Simulation summary

crystal & space group & case & functional & remark & result & measured \\
\hline
NaLiI$_{6}$O$_{16}$ & No. 81 & - & SevenNet-0 (machine-learned potential) & - & average volume per atom 16.6 Å^3/atom & - \\
KMgBi & - & (100)-oriented film, film thickness ~7 Å, plane indexed on the ordered lattice, Hg replacing the outermost K atoms & PBEsol & - & density of states within about 0.2 eV of the Fermi energy 0.680 states/eV per atom & - \\
BaPbTi2O6 & I4mm & - & PBE & - & ΔH$_{f}$ -2.72 eV/atom & - \\
orthorhombic CsPbBr$_{3}$ & No. 62 & - & PBEsol+D3 & - & calculated E$_{g}$ 2.80 eV & - \\
Ni3Ti-type HfPd$_{3}$ & - & - & PET-OMAD-S (machine-learned potential) & - & average volume per atom 15.5 Å^3/atom & volume 15.57 Å³/atom (diffraction) \\
infinite-layer CaCuO$_{2}$ & - & $\mathrm{Sr_{Ca}}$, site fraction 1/8 & PBE & - & length of lattice vector a 3.891 Å; lattice parameter c 3.248 Å; ⟨d⟩ from the doped site to its 8 NNs 2.601 Å; change in average atomic volume 1.611 % & - \\
GeSb$_{2}$Se$_{2}$Te$_{2}$ & - & neutral $\mathrm{V_{Te}}$ (3-fold site) in a sheet, 28-atom cell, chemical potentials of the pure elements & r2SCAN & - & E$_{f}$ 1.36 eV & - \\
MgGeP$_{2}$(010) surface & No. 33 & slab thickness = 16.3 Å & HSE06 & - & IP 5.89 eV & - \\
Bi2Sb2S3Te3 & - & sheet & PBE+D3(BJ) & - & EA 4.66 eV & - \\
rutile SnO2 & P42/mnm & (100) surface, 9.7 Å film & PBE & - & specific surface energy 1.08 J m⁻² & - \\
Pb$_{2}$Bi$_{2}$Te$_{5}$(010) surface & No. 8 & slab thickness = 9.5 Å & HSE06@PBE & doubtful: the step to a band edge, which was taken from another method's bands, may not hold here & calculated lowest direct bandgap 0.882 eV & - \\
PtPdSe$_{4}$(001) surface & No. 14 & slab thickness = 8.9 Å & PET-OMAD-S (machine-learned potential) & - & specific surface energy 0.60 J m⁻² & - \\
ordered GaSe$_{0.5}$S$_{0.5}$ & No. 156 & 2D sheet, 1-layer slab & GLLB-SC & - & calculated E$_{g}$ 3.65 eV & - \\
In$_{3}$PAsSb(100) surface & No. 44 & slab thickness = 4.4 Å & PBE & - & EA 3.80 eV & - \\
As$_{2}$Te$_{3}$ & No. 12 & neutral $\mathrm{As_{Te}}$ (site 3 of 3), 30-atom cell, Te-rich growth conditions & PET-OMat-S (machine-learned potential) & doubtful: it includes the strain energy of another functional's geometry & E$_{f}$ 0.26 eV & - \\
HfTiNbN3 & Imm2 & (010) surface, 8.7 Å film & vdW-DF & doubtful: it includes the strain energy of another functional's geometry & specific surface energy 1.31 J m⁻² & - \\